| crystal | symmetry | system | functional | remark | result | lab value |
|---|---|---|---|---|---|---|
| hexagonal zinc metatitanate | - | (0001) surface plane, 9.2-Å-thick slab | PBE | doubtful: it includes the strain energy of another functional's geometry | surface energy σ 0.54 J/m^2 | - |
| ordered GaTe0.5Se0.5 | R3m, rhombohedral | two-dimensional (2D) nanosheet, 2L | PBE+D3(BJ) | - | theoretical Eg^dir 0.999 eV | GaTe0.5Se0.5 (alloy, monoclinic, C2/m): band gap = 1.8 eV (nanostructure, photoluminescence) |
| BaNCSCl | P21/m | (010) surface, 7.0 Å film | PET-OMAD-S (machine-learned potential) | - | surface energy σ 0.30 J/m^2 | - |
| Hf3WAl2C2 | P3m1, trigonal | substitutional Si on the C site (next to 3 Hf and 3 W), 1 in every 8 substituted | PBEsol | - | average DOS within approximately ±0.4 eV of the Fermi level 0.338 states/eV per atom | - |
| ordered AlAs0.75Sb0.25 | R3m, rhombohedral | (11-20) surface plane, 10.4-Å-thick slab | HSE06 | - | theoretical Eg^dir 1.540 eV | - |
| Mo3Al | Immm, orthorhombic | (0 1 0) surface plane, 6.6-Å-thick slab | r2SCAN | - | WF 4.85 eV | - |
| W (wolfram) | Im-3m, cubic | - | PBE | - | mean atomic volume 16.1 Å³ per atom | volume = 15.85 Å³/atom (diffraction) |
| δ-TiH2 | Fm-3m | (111) surface, 7.7 Å film | optB88-vdW | - | WF 4.39 eV | - |
| Hf3ZrSi4Se4 | I4mm, tetragonal | - | PET-OMAD-S+D3(BJ) (machine-learned potential) | - | VRH shear modulus G 85.65 GPa; polycrystalline Young's modulus (Hill) 210.2 GPa; highest Gamma-point phonon wavenumber of the calculated cell 385.8 cm⁻¹; ZrSiSe–HfSiSe mixing energy (P4/nmm endmembers as reference) 0.170 meV atom⁻¹; VRH Poisson's ratio 0.227; aggregate compressional wave velocity VP 5.323 km s⁻¹ | - |
| PtTe | R-3m, rhombohedral | (11-20) surface plane, 7.9-Å-thick slab | LDA | - | average DOS within approximately ±0.2 eV of the Fermi level 0.498 states/eV per atom | - |
| ScGaAlInO6 | R3 | - | r2SCAN+rVV10 | - | theoretical largest eigenvalue gap in the neighborhood of the Fermi level 3.861 eV; theoretical E_gap (HOMO-LUMO) 3.861 eV | - |
| LaAg2 | Imma, orthorhombic | - | SevenNet-0 (machine-learned potential) | - | enthalpy of formation -0.32 eV/atom | - |
| TaSiC2 | P63mc | neutral Si vacancy, 32-atom cell, from the pure elements | PBE | doubtful: it includes the strain energy of another functional's geometry | ΔEf 3.90 eV | - |
| Ga3AlAs3Sb | Cm, monoclinic | (0 1 0) surface plane, 6.1-Å-thick slab | HSE06@PBE | - | theoretical Eg^dir 0.972 eV | - |
| Ti6Ir7Al16 | Fm-3m, cubic | substitutional Zr on the Ti site, 1 in every 6 substituted | optB86b-vdW | doubtful: it includes the strain energy of another functional's geometry | substitution energy E_sub -0.52 eV | - |
| Al2CO (aluminium monoxycarbide) | P-6m2, hexagonal | (11-20) surface plane, 8.6-Å-thick slab | r2SCAN | - | surface energy σ 1.39 J/m^2 | - |
| In6TeSe3S2 | - | two-dimensional (2D) nanosheet | PBEsol | doubtful | E_vac − E_CBM 4.48 eV | - |
| MoP2 (molybdenum diphosphide) | C2/m, monoclinic | (1 0 0) surface plane, 14.7-Å-thick slab | PBE | - | average DOS within approximately ±0.2 eV of the Fermi level 0.339 states/eV per atom | - |
| Mg3Ag | Immm, orthorhombic | - | PBE | doubtful: the cell and its end members may not have kept one structure | ΔH_mix from the P63/mmc end members Mg and Ag -110.2 meV atom⁻¹ | - |
| Sb4S3Te3 | Cm | sheet, 2 layers | HSE06@PBE | doubtful | E_vac − E_CBM 4.01 eV | - |
| rock-salt vanadium(IV) carbide | - | substitutional B on the C site, 1 in every 16 substituted | LDA | - | substitution energy E_sub 0.21 eV | - |
| N-melilite (Y2Si3N4O3) | - | (1 0 0) surface plane, 11.4-Å-thick slab | PBE0@PBE | - | theoretical Eg^dir 3.647 eV | - |
| Au2Ag | P-3m1, trigonal | neutral O interstitial, 27-atom simulation cell, Ag-rich chemical potentials | MACE-MPA-0 (machine-learned potential) | - | ΔEf 1.00 eV | - |
| L10 PtFe | P4/mmm, tetragonal | neutral Pt-site vacancy, 32-atom simulation cell | rSCAN | not the ground state | average DOS within approximately ±0.4 eV of the Fermi level 0.676 states/eV per atom; total magnetization of the cell 0.000 Bohr magnetons; maximum spin magnetic moment on a single atom 3.269 Bohr magnetons | - |
| HgMg2ZnS2Se2 | Amm2 | - | PBE | - | theoretical bandgap energy 1.35 eV | - |
| CaIn2 | P63/mmc, hexagonal | (11-20) surface plane, 9.7-Å-thick slab | PBEsol | doubtful | average DOS within approximately ±0.2 eV of the Fermi level 0.600 states/eV per atom | - |
| ScIn3O6 | R3, rhombohedral | - | LAK | - | theoretical largest eigenvalue gap in the neighborhood of the Fermi level 3.016 eV; theoretical E_gap (HOMO-LUMO) 3.016 eV | - |
| Mn3Sn | P63/mmc, hexagonal | (0001) surface plane, 8.5-Å-thick slab | PBEsol | - | surface energy σ 1.93 J/m^2 | - |
| pyrochroite H2MnO2 | P-3m1 | sheet, 1 layer | LDA+U | not the ground state | E_vac − E_VBM 2.62 eV | - |
| GaBAl2As2Sb2 | Cm, monoclinic | - | PBEsol | - | length of lattice vector a 13.26 Å; b lattice parameter 4.002 Å; c-axis length 6.993 Å; calculated density 4.788 g/cm³; ⟨dNN⟩ 2.328 Å; β angle of the conventional unit cell 99.39 deg | - |
| rock-salt lanthanum monotelluride | - | (0 0 1) surface plane, 13.0-Å-thick slab | LDA | doubtful: it includes the strain energy of another functional's geometry | surface energy σ 0.57 J/m^2 | - |
| CoPd | R-3m, rhombohedral | (10-10) surface plane, 4.6-Å-thick slab | PBE | - | average DOS within approximately ±0.2 eV of the Fermi level 1.259 states/eV per atom; spin polarization ratio near the Fermi energy -76.11 %; maximum spin magnetic moment on a single atom 2.074 Bohr magnetons | - |